Calculated properties

Cu5Ta [R-3c] / MACE-MPA-0 (machine-learned potential) (remark: without LO-TO splitting) / highest-frequency Γ mode without LO–TO splitting: 209 1/cm
alpha-Si3N4 / r2SCAN+D3(BJ)-ATM (remark: without LO-TO splitting) / highest-frequency Γ mode without LO–TO splitting: 1044 1/cm; vs lab value: highest zone-centre phonon = 1034 cm⁻¹ (powder, Raman spectroscopy at room temperature)